When Ge1 O8 Ti3 (Cmmm) is calculated with MACE-MPA-0+D3(BJ) (machine-learned potential) (remark: without LO-TO splitting), the highest optical phonon frequency at Γ is 795 cm-1.
We ran PET-MAD-S 1.6 (machine-learned potential) on As1 Ga4 P1 Sb2 (P-42m) (remark: without LO-TO splitting) and found that its highest optical phonon frequency at Γ is 313 cm-1.
We ran r2SCAN on SrAl4 (I4/mmm) (-0.8% biaxial strain in the (100) plane) (remark: without LO-TO splitting) and found that its highest optical phonon frequency at Γ is 379 cm-1.
We ran r2SCAN on tetragonal SiS2 (I-42d) (remark: without LO-TO splitting) and found that its highest optical phonon frequency at Γ is 546 cm-1. As measured, SiS2 (bulk chain structure of edge-sharing tetrahedra, Ibam) has a highest zone-centre phonon of 630 cm⁻¹ (Raman).